NbAu2 (P6/mmm) | PBE0 | formation enthalpy: -0.15 eV/atom
α-WB (I41/amd) | HSEsol | formation enthalpy: -0.42 eV/atom [expt.: formation enthalpy = -63 kJ/mol (α, tetragonal Bg α-MoB-type, 298 K)]
orthorhombic Eu₃In₂P₄ (Pnnm) | vdW-DF3-opt2 | a-axis lattice constant: 6.439 angstrom | unit cell dimension b: 15.867 angstrom | c-axis lattice parameter: 4.287 angstrom [expt.: a = 6.699, b = 16.097, c = 4.271 Å (90 K, diffraction, on the paper's own axes)]
zircon gadolinium orthovanadate | optB86b-vdW | formation enthalpy: -3.17 eV/atom
SrGa2O4 (P21/c) | r2SCAN0 | formation enthalpy: -2.50 eV/atom
tetragonal zirconium silicon sulfide (P4/nmm) | SCAN | C33: 210 GPa | C44: 91.5 GPa | C66: 130 GPa
tetragonal gadolinium copper oxide (I4/mmm) | HSE06+D3 | spin magnetic moment μ_S on the gadolinium atom: 6.85 μB | spin magnetic moment μ_S on the copper atom: 0.65 μB
cubic lutetium(III) oxide (Ia-3) | rev-vdW-DF2 | formation enthalpy: -3.71 eV/atom [expt.: formation enthalpy = -1900 kJ/mol, or -3.9 eV/atom]